Simulation summary

- CdHfPd2 (Fm-3m, #225): DFT-LDA (remark: without LO-TO splitting) top zone-centre optical mode 168 cm-1
- KAlSe2 (I4/mcm, #140), ε_biax = +1.2% in the (001) plane: revTPSS (remark: doubtful) directionally averaged hole effective mass (harmonic mean) 0.816 mₑ
- β-plumbous oxide (Pbcm, #57), external pressure of 2 GPa: DD-RSH-CAM calculated minimum direct band gap 3.256 eV; vs lab value: PbO (P4/nmm) at ambient pressure: smallest direct gap = 2.84 eV (300 K, optical absorption)
- Fe5GaSn2 (I4/mmm, #139): DFT (PBEsol) atomic volume 13.1 Å^3/atom
- USn (R-3m, #166), uniaxial strain ε = +2.4% along [0001]: MACE-MPA-0 (machine-learned potential) (remark: without LO-TO splitting) top zone-centre optical mode 133 cm-1
- CaMnRuSi2 (I-4m2, #119), 120° spiral magnetic order: HSE06 hybrid DFT calculated E_g 0.00 eV
- Rh2Cu (P2/m, #10): DFT (PBEsol) atomic volume 13.0 Å^3/atom
- Ti4MoPt3 (P4/mmm, #123): EAM (force field) (remark: doubtful: it relaxed to a cell whose proportions differ from the given one's by over 8%) atomic volume 16.5 Å^3/atom